Computed values

Within r2SCAN, the (100) surface of Nb38O40Ta in P4 is found to have a γ_surf of 2.1 J/m^2. Ga2Ni5Zn6 in I-43m was studied in r2SCAN, where its total magnetic moment per atom equals 0.0 Bohr magnetons per atom. Within r2SCAN, the (103) surface of ordered Ta1.5Nb0.5WRe2 in I4/mmm is found to have a γ_surf of 3.7 J/m^2. Within r2SCAN+rVV10, S15V7 in P-1 is found to have a shear modulus of 30 GPa and a modulus of elasticity in tension of 74 GPa. Within r2SCAN+rVV10, the (10-1) surface of CuH2S4 in C2/m is found to have a γ_surf of 0.2 J/m^2. An As_{Se} center in Se2Si in I-42d was studied in the study of a defect (r2SCAN, against HSE06's band edges), where its ΔHf of the defect at EF = E_VBM + Eg/2 in its most favorable growth limit equals 1.00 eV. Within r2SCAN, the (100) surface of Ir4NaO24Sr7Ta4 in P1 is found to have a γ_surf of 1.4 J/m^2. O7Sc2Si2 in P4_32_12 was studied in DD-r2SCANH, where its DD-r2SCANH minimum direct gap minus fundamental gap equals 0.05 eV. N5Ti4V in C2/m was studied in r2SCAN, where its crystal density equals 5.52 g/cm^3, its energy above the convex hull of competing phases equals 12 meV per atom, its cohesion energy equals 6.55 eV atom⁻¹ and its electronic density of states at the Fermi level N(EF) equals 0.35 per eV per atom. Within r2SCAN, C14GeSnTa15 in P3m1 is found to have an average surface energy γ_avg of the Wulff particle of 0.50 J/m^2, a fraction of the Wulff shape covered by the predominant {hkl} family of 87 %, a flatness of the Wulff construction of 12.62, a degree of elongation of the equilibrium particle shape of 1 and a sphericity Ψ of the equilibrium particle shape of 0.38. Within r2SCAN, the (110) surface of rock salt AmTe is found to have a γ_surf of 0.6 J/m^2. Within r2SCAN+U, O5SbV in Pnma is found to have a bulk modulus of 65 GPa. Within PBEsol, a V_{O}^× center in AgO7PbRu2 in Imma is found to have a net magnetic moment of the vacancy supercell relative to the pristine supercell of 0.00 μB. Within HSE06+D3, Ba2Ca2Cu2Ga2O6SSe in Pmma is found to have a total magnetic moment per atom of 0.0 Bohr magnetons per atom. Se2Zr in I4_1/amd was studied in HSE06, where its calculated smallest direct gap equals 0.89 eV, its bandgap calculated with spin–orbit coupling (SOC) equals 0.51 eV, its crystal density equals 5.13 g/cm^3 and its energy above the convex hull of competing phases equals 170 meV per atom. Measurements on Se2Zr (P-3m1) find a smallest direct gap of 1.61 eV, a band gap of 1.18 eV and a density of 5.47 g/cm³. Within PBEsol, SrLaMnAlO6 in F-43m is found to have a crystal density of 6.25 g/cm^3 and an energy above the convex hull of competing phases of 11 meV per atom.